When NbTaC₂ (space group C2/m) is calculated with SevenNet-l3i5 (machine-learned potential), the energy of formation is -0.58 eV/atom. When SnZnCa₂ (space group Amm2) is calculated with PBE, the energy of formation is -0.46 eV/atom. When MgSrSe₂ (space group P4/mmm) is calculated with PBEsol, the energy of formation is -1.52 eV/atom. When In₄TeSe₂S (space group Cm) is calculated with r²SCAN+D3(BJ), the energy of formation is -0.61 eV/atom. We ran SCAN on hafnium(IV) bromide (HfBr₄) (space group P2/c) (remark: doubtful: it includes the strain energy of another functional's geometry) and found that its energy of formation is -1.72 eV/atom. When HfBr4 (Pa-3) is measured, the formation enthalpy is -767.3 kJ/mol (298.15 K). When Si₆GeC₅ (space group Pm) is calculated with r2SCAN (remark: doubtful: it includes the strain energy of another functional's geometry), the energy of formation is 0.31 eV/atom. When Ga₄TeSe₃ (space group Cm) is calculated with PBE+D3(BJ), the energy of formation is -0.49 eV/atom. When ZnPt₃S₄O₂ (space group Amm2) is calculated with SevenNet-0 (machine-learned potential), the energy of formation is -0.34 eV/atom. We ran PET-OMAD-S (machine-learned potential) on HgZn5S4Se2 (space group Cm) and found that its energy of formation is -0.66 eV/atom. We ran PBE on Nb₂Ta (space group Fmmm) and found that its energy of formation is 0.00 eV/atom. When ZnMgGe₂O₆ (space group R3) is calculated with LDA, the energy of formation is -2.14 eV/atom. When β-trilithium phosphate is calculated with LAK (remark: doubtful: it includes the strain energy of another functional's geometry), the energy of formation is -2.68 eV/atom. As measured, it has a formation enthalpy of -2096 kJ/mol, or -2.715 eV/atom (powder, 298.15 K, evaluated thermochemical data). When MgCdZnO3 (space group P21/m) is calculated with r2SCAN, the energy of formation is -1.89 eV/atom. When magnesium metasilicate (MgSiO₃) (space group C2/m) is calculated with SevenNet-l3i5 (machine-learned potential), the energy of formation is -2.76 eV/atom. Measurements on MgSiO3 (α1) find a formation enthalpy of -3.2107 eV/atom (298 K). We ran PBEsol on V₂WHfO₈ (space group Pmmm) and found that its energy of formation is -2.54 eV/atom. When Ga₂CaP₂ (space group P6₃/mmc) is calculated with PBEsol (remark: doubtful: it includes the strain energy of another functional's geometry), the energy of formation is -0.68 eV/atom.